Q: What does r²SCAN give for Hf7Ge3O20 (space group C2/c)?
A: The heat of formation is -3.20 eV atom⁻¹.

Q: What does r²SCAN give for V2Ni2Sr4O11 (space group R-3m)?
A: The heat of formation is -2.66 eV atom⁻¹.

Q: What does r²SCAN give for Ga2Ir2Eu (space group I4/mmm)?
A: The maximum on-site magnetic moment is 6.78 μB, the net magnetization is 0.89 T, the magnitude of the spin polarisation P at the Fermi energy is 69 % and the energy by which FM order is favored over the best competing order is 32 meV per magnetic atom.

Q: What does r2SCAN+U give for ferric arsenate (space group Cmcm)?
A: The maximum on-site magnetic moment is 3.97 μB, the net magnetization is 0.00 T and the energy by which FM order is favored over the best competing order is -26.9 meV per magnetic atom.
Measurements on FeAsO4 (P21/c) find an ordered moment of 4.01 μB (for Fe, 4.2 K, time-of-flight neutron powder diffraction).